{"compound": "ordered Ge0.75Si0.25O2", "space_group": "C2/m, No. 12", "method": "PBE", "Ge-site bond length averaged over the 6 nearest neighbours [angstrom]": 1.909}
{"compound": "Er2CH2", "space_group": "I-4m2, No. 119", "method": "PET-OMat-S (machine-learned potential)", "c11 [GPa]": 83.14, "c12 [GPa]": 22.18, "c13 [GPa]": 35.39, "c33 [GPa]": 92.92, "c44 [GPa]": -4.37}
{"compound": "BaK2S2", "space_group": "P-3m1, No. 164", "method": "LDA", "bulk modulus [GPa]": 35}
{"compound": "ZnZrO3", "space_group": "R3c, No. 161", "method": "PBE", "lowest zone-center optical phonon frequency (negative if imaginary) [cm⁻¹]": 71.27, "average ε∞": 5.002, "n_avg (long-wavelength limit, mean over directions)": 2.236, "refractive index difference ne − no": -0.034}
{"compound": "wurtzite ZnSe", "system": "(0001) plane strained biaxially by +1%", "method": "PBE", "average volume per atom [A^3/atom]": 24, "experiment": "unstrained ZnSe (P63mc): volume 22.39 Å³/atom (diffraction)"}
{"compound": "ordered AlP0.5As0.5", "space_group": "P3m1, No. 156", "system": "(0001) plane strained biaxially by +1%", "method": "LDA", "lattice parameter along the a axis [angstrom]": 3.950, "lattice parameter c [angstrom]": 19.05, "ρ_calc [g/cm3]": 3.094, "average nearest-neighbor distance [angstrom]": 2.386, "minimum distance from Al to its nearest neighbors [angstrom]": 2.355, "longest center-to-vertex distance in the Al coordination polyhedron [angstrom]": 2.436}
{"compound": "SnCuO2", "space_group": "P4mm, No. 99", "method": "LDA", "average volume per atom [A^3/atom]": 15}
{"compound": "Cr2MoO9", "space_group": "Cmmm", "method": "PET-OMat-S (machine-learned potential)", "lowest zone-center optical phonon frequency (negative if imaginary) [cm⁻¹]": -290.1}